Computed values

compound & space group & case & expt. & functional & remark & result \\
\hline
AgSiY & P-6m2 & - & - & AM05 & - & atomic volume 19.5 Å^3/atom \\
ordered Zn$_{0.25}$Hg$_{0.75}$Te & R3m & - & - & HSE & - & theoretical direct gap E$_{g}$,dir 0.268 eV \\
WV2S2Se4 & Cm & on the lattice of WMo2S2Se4 & - & r²SCAN+D3(BJ) & - & average nearest-neighbour interatomic distance 2.432 Å; ⟨d⟩ from the V site to its 6 NNs 2.445 Å \\
Ga$_{2}$NTi$_{6}$ & I4/mmm & - & - & MACE-MPA-0 (machine-learned potential) & doubtful & atomic volume 15.0 Å^3/atom \\
GeSiO4 & Cmmm & - & - & DFT-LDA & - & atomic volume 8.3 Å^3/atom \\
IrRhRuTa & Pmmm & - & - & GGA-PBEsol & - & Poisson's ratio (Voigt–Reuss–Hill average) 0.262; longitudinal sound velocity v$_{l}$ (polycrystalline) 5.796 km s⁻¹; v$_{t}$ (polycrystal) 3.291 km s⁻¹; Debye temperature derived from elastic moduli 447.9 K \\
Sc4RhIn & P4/mmm & on the lattice of Hf4RhIn & - & r²SCAN & - & average DOS within approximately ±0.2 eV of the Fermi level 0.476 states/eV per atom; spin polarization near E$_{F}$ 11.66 %; highest spin magnetic moment among all atomic sites 0.562 μ_B \\
ordered Hf$_{0.5}$Zr$_{0.5}$SeTe & Cm & -3% isotropic strain within the (100) plane & - & optPBE-vdW & - & average DOS within approximately ±0.2 eV of the Fermi level 0.257 states/eV per atom; elastic strain energy 16.98 meV/atom; average of the two in-plane principal stresses (tension taken as positive) -3.104 GPa \\
GeSiC & P3m1 & - & - & DFT-LDA & - & atomic volume 13.4 Å^3/atom \\
K2AlH5 & P4/mmm & - & - & GGA-PBEsol & - & hole effective mass m$_{h}$* harmonically averaged over directions 0.830 m0; VRH shear modulus G 16.08 GPa; modulus of elasticity (Hill average) 38.76 GPa; stiffness matrix element C11 44.33 GPa; stiffness matrix element C12 1.55 GPa \\
CdSe$_{2}$TeZn$_{2}$ & P3m1 & - & - & PET-OMAD-S (machine-learned potential) & - & stiffness matrix element C44 18.86 GPa; Poisson's ratio (Voigt–Reuss–Hill average) 0.325; longitudinal sound velocity v$_{l}$ (polycrystalline) 3.726 km s⁻¹; v$_{t}$ (polycrystal) 1.899 km s⁻¹; Debye temperature derived from elastic moduli 213.7 K \\
hcp Fe & P63/mmc & -0.75% biaxial strain in the (11-20) plane & - & PBEsol+DMFT & - & largest persistent d-electron local moment in the paramagnet 0.329 μ_B; largest unscreened (instantaneous) d-shell local moment 1.846 μ_B; mass enhancement m*/m 1.534 \\
potassium yttrium tetrafluoride & P4/mmm & - & KYF4 (P32): volume 16.39 Å³/atom (293 K, diffraction) & PET-MAD-S 1.6 (machine-learned potential) & - & atomic volume 15.2 Å^3/atom \\
AsCa$_{2}$PS$_{6}$ & R3 & +1% isotropic strain within the (0001) plane & - & rVV10 & without LO-TO splitting & highest Γ-point phonon frequency 527 cm-1 \\
AgCl$_{6}$IrK$_{2}$ & P-3m1 & -0.5% [1-100] uniaxial strain & - & DFT-LDA & - & elastic strain energy 0.090 meV/atom; tension-positive uniaxial stress -0.146 GPa \\
AgMoPt & I4mm & - & - & r²SCAN & - & ρλ product along [001] 14.65 10⁻¹⁶ Ω m² \\
F$_{6}$IrNa & R-3 & +1.5% [1-100] uniaxial strain & - & r²SCAN & - & net magnetic moment μ 0.25 Bohr magnetons per atom \\
Ga$_{2}$VZn & P4/mmm & - & - & MS2 & - & net magnetic moment μ 0.26 Bohr magnetons per atom \\
Cl$_{6}$FrRbTi & F-43m & - & - & PET-MAD-S 1.6 (machine-learned potential) & - & VRH shear modulus G 8.73 GPa; modulus of elasticity (Hill average) 22.37 GPa; stiffness matrix element C11 26.61 GPa; stiffness matrix element C12 12.38 GPa; stiffness matrix element C44 10.00 GPa; Poisson's ratio (Voigt–Reuss–Hill average) 0.282 \\
Au$_{3}$HgTa$_{4}$Zr$_{4}$ & I4mm & - & - & GGA-PBEsol & - & lowest zone-centre optic mode frequency (negative when imaginary) 57.85 cm-1 \\
BrCl$_{2}$K & R-3m & - & - & DFT-LDA & - & Debye temperature derived from elastic moduli 179.4 K \\
Cd$_{5}$SSe$_{5}$Zn & R3 & - & - & GGA-PBEsol & doubtful & average electronic part of the relative permittivity 7.467; direction-averaged n(0) 2.733 \\
AuBaGa$_{2}$Zn & Imm2 & - & - & GGA-PBEsol & - & K$_{0}$ 64 GPa \\
Co$_{2}$Cu$_{3}$NiSn$_{6}$ & R-3 & - & - & r²SCAN+rVV10 & - & atomic volume 17.4 Å^3/atom \\